NiSe4Sn (space group No. 74) by HSE06 -> calculated direct band gap 0.18 eV, calculated fundamental gap including spin–orbit effects 0.06 eV, calculated Eg^dir (with SOC) 0.19 eV
C10H6Cd2Cl4CuN4O4 (space group C2/c) by r2SCAN+rVV10 -> calculated direct band gap 1.56 eV
C16H15NO4S (space group No. 2) by HSE06 -> calculated direct band gap 3.98 eV, calculated fundamental gap including spin–orbit effects 3.98 eV
C28H20CuN6O8S2 (space group No. 2) by HSE06 -> calculated direct band gap 2.59 eV
BeCaN4Pu2 (space group No. 63) by HSE06 -> calculated direct band gap 0.71 eV
Bi2MnSe4 (space group No. 227) by HSE06 -> calculated direct band gap 2.24 eV, calculated fundamental gap including spin–orbit effects 1.37 eV
PPdSr (space group No. 26) by HSE06 -> calculated direct band gap 0.59 eV, calculated fundamental gap including spin–orbit effects 0.50 eV, calculated Eg^dir (with SOC) 0.53 eV
S4TiZr (space group No. 12) by HSE06 -> calculated direct band gap 1.15 eV, calculated fundamental gap including spin–orbit effects 1.10 eV
MnSnVCl6 (space group P-31c) by HSE06 -> calculated direct band gap 3.30 eV, calculated fundamental gap including spin–orbit effects 3.08 eV
AgAlSeS (space group I212121) by HSE06 -> calculated direct band gap 2.74 eV, calculated fundamental gap including spin–orbit effects 2.64 eV
Ni4O12P3Rb (space group No. 58) by HSE06 -> calculated direct band gap 4.77 eV
O8P2Ta (space group No. 62) by HSE06 -> calculated direct band gap 1.07 eV, calculated fundamental gap including spin–orbit effects 1.07 eV
Br6CeLi2 (space group No. 162) by HSE06 -> calculated direct band gap 2.64 eV, calculated fundamental gap including spin–orbit effects 2.39 eV, calculated Eg^dir (with SOC) 2.42 eV
Cs2CdBr4 (space group P21/c) by r2SCAN+rVV10 -> calculated direct band gap 3.93 eV
AgCl4Ga (space group No. 82) by HSE06 -> calculated direct band gap 4.80 eV, calculated fundamental gap including spin–orbit effects 4.71 eV
C9H13NO10 (space group No. 2) by HSE06 -> calculated direct band gap 4.87 eV, calculated fundamental gap including spin–orbit effects 4.87 eV
KMnO6Te (space group No. 149) by r²SCAN -> calculated direct band gap 0.23 eV, calculated fundamental gap including spin–orbit effects 0.19 eV
Na2CoGeO4 (space group Pc) by HSE06 -> calculated direct band gap 3.43 eV
Rb3SnS3 (space group C2/m) by HSE06 -> calculated direct band gap 3.14 eV, calculated fundamental gap including spin–orbit effects 3.11 eV, calculated Eg^dir (with SOC) 3.14 eV
Cs2F6KLa (space group No. 14) by HSE06 -> calculated direct band gap 8.36 eV, calculated fundamental gap including spin–orbit effects 8.31 eV
Ba2Nb6O15(TeO3)2 (space group C2/m) by GW (G0W0 from r2SCAN) -> calculated direct band gap 3.90 eV, Z_VBM 0.74, spectral weight of the quasiparticle peak at the CBM 0.78, calculated fundamental gap including spin–orbit effects 3.88 eV, calculated Eg^dir (with SOC) 3.91 eV
ramsdellite O2Ti by HSE06 -> calculated direct band gap 4.28 eV, calculated fundamental gap including spin–orbit effects 4.14 eV [experimental value: O2Ti (anatase, I41/amd): smallest direct gap = 3.98 eV (experiment quoted from earlier work), band gap = 3.21 eV (indirect)]
Cl2PuRbTe (space group No. 63) by HSE06 -> calculated direct band gap 1.18 eV
Na4TeO5 (space group P-1) by GW (G0W0 from r2SCAN) -> calculated direct band gap 5.41 eV, Z_VBM 0.77, spectral weight of the quasiparticle peak at the CBM 0.84, calculated fundamental gap including spin–orbit effects 5.27 eV, calculated Eg^dir (with SOC) 5.42 eV